First-principles data

Task: estimate the v2-sregTM result for the zirconium niobium selenide ZrNbSe4 [No. 10] (+1.5% strain applied along the [001] axis).
Answer: density of electronic states g(E) within roughly 0.2 eV on either side of the Fermi level 0.454 states/eV per atom

Task: estimate the HSE06 hybrid DFT result for the strontium copper arsenide SrCu6As2 [No. 123].
Answer: density of electronic states g(E) within roughly 0.2 eV on either side of the Fermi level 0.171 states/eV per atom

Task: estimate the DFT (PBEsol) result for the cesium rubidium bromide Cs3RbBr4 [No. 229] (remark: without LO-TO splitting).
Answer: highest optical phonon frequency at Γ 87 cm-1

Q: What does HSE06 hybrid DFT give for CaCr7O12 [Im-3]?
A: The computed bandgap is 0.00 eV.

Task: estimate the PET-OMat-S (machine-learned potential) result for HfSe2 (hafnium diselenide) [No. 29].
Answer: K_0 77 GPa

Q: What does DFT-LDA give for LaCrO3 (lanthanum chromite) [No. 167]?
A: The net spin moment is 0.00 Bohr magnetons per atom.

Task: estimate the DFT (PBEsol) result for the hafnium vanadium oxide HfVO4 [No. 12] ((001) in-plane biaxial strain of +1.6%).
Answer: net spin moment 0.17 Bohr magnetons per atom

Q: What does DFT (PBEsol) give for the barium bismuth iodide Ba4BiI5 [No. 71] (shear strain of +1.12% between the [010] and [001] directions)?
A: The m_h* (harmonic average over directions) is 0.503 m_0, the E(ε) − E(0) is 0.073 meV atom⁻¹ and the τ_shear is 0.045 GPa.

Task: estimate the r2SCAN meta-GGA result for the barium bismuth oxide Ba3BiO [No. 221] ((111) in-plane biaxial strain of -1%).
Answer: density of electronic states g(E) within roughly 0.2 eV on either side of the Fermi level 0.515 states/eV per atom, E(ε) − E(0) 1.825 meV atom⁻¹ and average in-plane stress (tensile positive) -0.806 GPa

Q: What does PBEsol+SOC give for intermetallic VPd5 [No. 65] ((100) in-plane biaxial strain of -2.4%)?
A: The computed bandgap is 0.00 eV.

Q: What does r²SCAN+rVV10 give for V5ReRu4 [P4/mmm]?
A: The formation energy per atom is -0.32 eV atom⁻¹.

Task: estimate the PET-MAD-S 1.6 (machine-learned potential) result for La2Au6Zn [P-3m1].
Answer: lowest zone-centre optic mode frequency (negative when imaginary) 43.61 cm-1

Q: What does PET-OMat-S (machine-learned potential) give for intermetallic RhCuAl3 [No. 107]?
A: The formation energy per atom is -0.49 eV atom⁻¹.

Task: estimate the HSE06 hybrid DFT result for LuSiO [R-3m].
Answer: K_0 117 GPa

Task: estimate the r2SCAN meta-GGA result for Zn3Pb2S4Se [No. 119] (lattice fixed to that of Zn3Hg2S4Se).
Answer: average nearest-neighbour interatomic distance 2.415 Å and mean distance between the lead site and the 4 closest atoms 2.751 Å

Q: What does HSE06 hybrid DFT give for CsScMnI6 [P312] (-3% biaxial strain in the (0001) plane)?
A: The net spin moment is 0.56 Bohr magnetons per atom.

Q: What does EV93 give for the titanium indium oxide Ti3InO [No. 63]?
A: The density of electronic states g(E) within roughly 0.2 eV on either side of the Fermi level is 0.593 states/eV per atom.

Q: What does PET-OMat-S (machine-learned potential) give for Sr2CuO2Cl2 (strontium copper oxychloride) [No. 139] (+3% strain applied along the [110] axis)?
A: The E(ε) − E(0) is 6.369 meV atom⁻¹ and the axial stress under uniaxial loading (tensile positive) is 3.677 GPa.

Q: What does DFT (PBEsol) give for CsCl-type MgLa?
A: The K_0 is 37 GPa.

Q: What does HSE12s give for the titanium ruthenium nickel phosphide Ti2RuNiP2 [No. 122]?
A: The computed bandgap is 0.84 eV.

Q: What does PBEsol+U+SOC give for CdMnSSe [No. 25] (FM spin arrangement)?
A: The net spin moment is 1.25 Bohr magnetons per atom.

In experiments on unstrained MgTe (F-43m), the band gap is 3.6 eV.
Task: estimate the TASK result for MgTe (magnesium telluride) [No. 136] (under uniaxial strain of +1% in the [100] direction, other dimensions fixed).
Answer: computed direct gap E_g,dir 4.763 eV

Task: estimate the MACE-MPA-0 (machine-learned potential) result for intermetallic Fe2Ni5Zn [No. 139].
Answer: Hill shear modulus 73.88 GPa, VRH-averaged elastic modulus E 193.5 GPa, C11 207.5 GPa, C12 137.2 GPa, C13 146.7 GPa and C33 265.2 GPa

Task: estimate the r2SCAN meta-GGA result for the hafnium phosphide Hf3P4 [No. 12].
Answer: V/N 20.3 Å3/atom